Calculated properties

| compound | space group | system | lab value | method | remark | result |
|---|---|---|---|---|---|---|
| AsSb | #160 | - | - | r2SCAN-L | - | formation energy 0.01 eV per atom |
| InNaO6Te2 | #61 | - | - | HSE06+D3 | - | calculated E_g (direct) 4.38 eV |
| AlGeNa | #129 | - | volume = 21.46 Å³/atom (diffraction) | revPBE+D3 | - | mean atomic volume 20.2 Å³ per atom |
| CsGdHgSe3 | #63 | - | volume = 31.44 Å³/atom (153 K, diffraction) | optB86b-vdW | - | mean atomic volume 31.2 Å³ per atom |
| KSb | #14 | structure relaxed with r2SCAN+rVV10 | band gap = 0.9 eV | G₀W₀@HSE06 | - | calculated E_g (direct) 1.65 eV |
| orthorhombic perovskite FeO3Tb | - | - | - | PBE+D3 | 4f levels left out | calculated band gap 0.53 eV |
| hcp Sc | P63/mmc | - | bulk modulus = 56.6 GPa (hexagonal) | PBE | - | compression modulus 54 GPa |
| 3C-AlN | - | - | band gap = 5.34 eV (zincblende) | OFR2 | - | calculated band gap 3.41 eV |
| GdNi | #63 | - | ordered moment = 0.12 μB (for Ni, roughly, spin and orbital parts together, opposite to the Gd moments, at 25 K, by x-ray magnetic circular dichroism, on a polycrystal) | r2SCAN+D4 | - | spin contribution to the Gd magnetic moment 7.16 μ_B; spin contribution to the Ni magnetic moment 0.16 μ_B |
| La2MgTiO6 | P21/c | - | - | r2SCAN | of the electrons alone, at long wavelengths | RI 2.19; Δn 0.0326 |
| CeMoO4Cl | Pc | on the r2SCAN+U structure | - | PBE0 | - | calculated band gap 3.52 eV |
| orthorhombic GeRh | - | - | volume = 15.01 Å³/atom (diffraction) | LAK | - | mean atomic volume 15.7 Å³ per atom |
| AlAs | - | - | volume = 22.67 Å³/atom (diffraction) | SCAN | - | mean atomic volume 22.8 Å³ per atom |
| CaGa2O4 | Pna21 | - | CaGa2O4 (phase not stated): static permittivity = 10.6 (ceramic, microwave frequency, sintered at 1275 C) | r2SCAN+D4 | - | ε_s 11.6 |
| demicheleite-(Br) (BiBrS) | #62 | - | formation enthalpy = -168.2 kJ/mol (powder, 298 K, decomposition pressure measurements) | RPBE | it relaxed far from the starting structure | formation energy -0.54 eV per atom |
| NaO10Te4Y | #133 | using the r²SCAN-relaxed structure | - | HSE06 | - | calculated band gap 4.49 eV |